Calculated properties

At the r2SCAN level, CsF₆Fe (space group R-3, No. 148) shows a net spin moment of 0.38 μ_B/atom.
According to SOGGA, Mn2FeCoNi2 (space group P3m1) (on the lattice of Mn2FePtNi2) has a net spin moment of 2.08 μ_B/atom.
At the r2SCAN level, Co₂Ni₃Pd₃ (space group P2/m, No. 10) (uniaxial strain ∥ [010]: -2%) shows a net spin moment of 0.89 μ_B/atom.
According to BEEF-vdW, HfVPtS6 (space group Cm) has a net spin moment of 0.11 μ_B/atom.
At the HSE06 level, Co₇Mn (space group P-6m2, No. 187) (remark: doubtful: it relaxed to a cell whose proportions differ from the given one's by over 8%) shows a net spin moment of 2.32 μ_B/atom.
At the PBEsol+SOC level, AgCrPt₂ (space group P4/mmm, No. 123) shows a net spin moment of 0.00 μ_B/atom.
At the PBEsol level, NiRu (space group Pm-3m) (on the lattice of NiCu) shows a net spin moment of 0.00 μ_B/atom.
At the HSE03 level, Mo2Re2S3Te5 (space group P3m1) (at 0.5 GPa) shows a net spin moment of 0.08 μ_B/atom.
At the r2SCAN level, MnSe (space group P63/mmc) (spins 90° spiral) (remark: doubtful: it relaxed to a cell whose proportions differ from the given one's by over 8%) shows a net spin moment of 0.00 μ_B/atom.
At the PBEsol level, AlGaMn₆ (space group P-4m2, No. 115) (same cell size and shape as V₆AlGa) (remark: doubtful) shows a net spin moment of 0.49 μ_B/atom.
According to BEEF-vdW, Co₃NiPd₂Pt₂ (space group I-4m2, No. 119) has a net spin moment of 0.99 μ_B/atom.
At the HSE06 level, Cr₂HfS₈Zr₂ (space group C2/m, No. 12) shows a net spin moment of 0.49 μ_B/atom.
At the HSE06 level, F₆InMnV (space group P312, No. 149) (uniaxial strain ∥ [11-20]: -1.2%) shows a net spin moment of 0.78 μ_B/atom.
At the LDA level, L12 Fe₃Ga (120° magnetic order) shows a net spin moment of 0.00 μ_B/atom.
At the r2SCAN level, Mn3Ga5 (space group Pmmm) shows a net spin moment of 1.24 μ_B/atom.
According to r2SCAN, Gd₃NbO₇ (space group C222₁, No. 20) (at 10 GPa) has a net spin moment of 1.91 μ_B/atom.
At the r2SCAN+rVV10 level, CrN (space group I4/mmm, No. 139) shows a net spin moment of 0.00 μ_B/atom.
According to PBEsol, AlCu₂FeO₄ (space group P-31m, No. 162) has a net spin moment of 0.12 μ_B/atom.
According to HSE06, Li₂MnSe₄Zr (space group P2/m, No. 10) (FM) has a net spin moment of 0.62 μ_B/atom.
According to HSE06, Cu₄Ni₃Ru (space group Cmm2, No. 35) has a net spin moment of 0.56 μ_B/atom.
At the r2SCANh level, CrF₅Mg (space group C2/c, No. 15) (↑↑↓↓ spin order) shows a net spin moment of 0.00 μ_B/atom.
At the rSCAN level, L10 CoPt (space group P4/mmm, No. 123) shows a net spin moment of 1.21 μ_B/atom. In experiments on it, the net moment is 1.2 μB/atom.
According to HSE06, Y2CoIr2Au (space group C2/m) has a net spin moment of 0.35 μ_B/atom.
At the HSE03 level, PtS₈Sn₂V (space group P2/m, No. 10) (uniaxial strain ∥ [100]: -3.6%) (remark: doubtful: the cells may be in different spin or electronic states, so their differences needn't come from the stated change) shows a net spin moment of 0.08 μ_B/atom.